Q: What does PBE give for beta-Co?
A: The elastic stiffness c12 is 174.4 GPa, the elastic stiffness c44 is 147.2 GPa, the maximum spin magnetic moment on a single atom is 1.731 μB, the Voigt-Reuss-Hill Poisson ratio ν_VRH is 0.293, the longitudinal wave speed c_L in a polycrystal is 6.293 km/s and the transverse elastic wave velocity in the polycrystal is 3.406 km/s.
When it is measured, the C12 is 160 GPa (298 K), the C44 is 92 GPa (298 K) and the Poisson's ratio is 0.337 (β (fcc), 298 K). When Co (P63/mmc) is measured, the longitudinal speed of sound is 5.73 km/s (polycrystal) and the transverse speed of sound is 3000 m/s. When Co (cubic close-packed (fcc), nanocrystalline, Fm-3m) is measured, the ordered moment is 1.8 μB (film, 21.6 nm, for Co, 300 K, SQUID magnetometry).

Task: estimate the LDA result for GaAl2B3N6 (P3m1) (at 4 GPa).
Answer: calculated band gap 0.00 eV